Computed values

GaDy4SbS9 (Aea2, No. 41) by PBEsol => E_f -1.61 eV/atom
BiRbGeS4 (P21/c, No. 14) by vdW-DF2 => calculated smallest direct gap 1.91 eV
cubic Laves phase Rh2Y by PET-MAD (a learned potential that was trained on r2SCAN), at its own relaxed structure and not DFT's => average volume per atom 17.7 A^3/atom [measured: volume 17.29 Å³/atom (diffraction)]
spinel Cr2ZnS4 (Fd-3m, No. 227) by AM05 (remark: in its own antiferromagnetic order) => magnetic moment 0.00 μB per atom [measured: saturation moment per atom 0.8571 μB (single crystal, in a saturating field, 1.5 K, pulsed-field magnetisation)]